CHGNet 0.3.0 (machine-learned potential) predicts that ilmenite-type MnSnO3 (space group R-3) has a volume of 12.6 Å³/atom. Measurements on it find a volume of 12.02 Å³/atom (diffraction).

LDA gives S1 Se1 Sn1 Zn1 (space group P3m1) a volume of 23.8 Å³/atom.

PET-MAD-S 1.6 (machine-learned potential) gives Hf3 O8 Zr1 (space group P-4m2) (+1% biaxial strain in the (100) plane) a volume of 11.3 Å³/atom.

PET-MAD-S 1.6 (machine-learned potential) gives S4 Se1 Zn5 (space group R3m) a volume of 20.2 Å³/atom.

LDA predicts that InGaNSb (space group Pmc21) (+1% uniaxial strain along [001]) has a volume of 20.8 Å³/atom.

PET-OMat-S (machine-learned potential) predicts that PtAg2Cu3 (space group P4mm) has a volume of 14.4 Å³/atom.

Stillinger-Weber (force field) predicts that Cd4 S3 Te5 Zn4 (space group P3m1) has a volume of 27.3 Å³/atom.

PBE predicts that Fe3Al3Se4O4 (space group R3m) has a volume of 14.5 Å³/atom.

PBE gives Pb2 S1 Se2 Sn1 (space group Immm) a volume of 28.7 Å³/atom.

MACE-MPA-0 (machine-learned potential) gives O6 Pb1 Si1 Ti2 (space group P4mm) a volume of 14.3 Å³/atom.

PET-OMat-S+D3(BJ) (machine-learned potential) gives Mo1 S4 W1 (space group P-6m2) a volume of 17.6 Å³/atom.

MACE-MPA-0 (machine-learned potential) predicts that Cu2 Ni1 (space group Fm-3m) has a volume of 14.1 Å³/atom.

r2SCAN predicts that As1 Lu1 O6 Pb2 (space group P4/mmm) (at 15 GPa) has a volume of 12.4 Å³/atom.

PBEsol predicts that Mo1 Si8 W3 (space group C2/m) (-0.75% uniaxial strain along [010]) has a volume of 13.3 Å³/atom.

Stillinger-Weber (force field) gives Hg2SeS (space group P-4m2) a volume of 26.6 Å³/atom.

PET-OMat-S (machine-learned potential) gives B1 Ga1 In1 Sb3 (space group Cm) (+1% uniaxial strain along [010]) a volume of 27.7 Å³/atom.